Computed values

PET-MAD-S 1.6 (machine-learned potential) gives Ga2Al5P4As3 [R3m] a bulk modulus K of 74 GPa.
PET-OMat-S (machine-learned potential) predicts that WVC2 [Amm2] has a bulk modulus K of 333 GPa.
DFT-PBEsol predicts that Sr2ScSbO6 [C2/m] has a bulk modulus K of 155 GPa.
DFT-PBEsol gives NbNi₃ intermetallic [P6₃/mmc, no. 194] a bulk modulus K of 235 GPa.
DFT-PBEsol gives the zirconium telluride ZrTe₂ [C2/m, no. 12] a bulk modulus K of 38 GPa.
PET-MAD-S 1.6 (machine-learned potential) predicts that CsKC8N6 [Cm] has a bulk modulus K of 11 GPa.
MACE-MPA-0+D3(BJ) (machine-learned potential) predicts that LiNbOsPb [F-43m] has a bulk modulus K of 189 GPa.
PET-OMAD-S (machine-learned potential) gives the zinc indium aluminum oxide Zn₂In₃AlO₈ [R3̄m, no. 166] a bulk modulus K of 153 GPa.
DFT-HSE06 predicts that YZr2Ni2 [I4/mmm] has a bulk modulus K of 103 GPa.
PET-OMAD-S (machine-learned potential) predicts that Sr2Lu2AgAuS6 [Amm2] has a bulk modulus K of 55 GPa.
MACE-MPA-0 (machine-learned potential) predicts that Mn₂FeZn intermetallic [P4/mmm, no. 123] has a bulk modulus K of 121 GPa.
DFT-PBEsol gives pyrite-type GeN₂ [Pa3̄, no. 205] a bulk modulus K of 258 GPa. In the lab, it shows a bulk modulus of 284 GPa.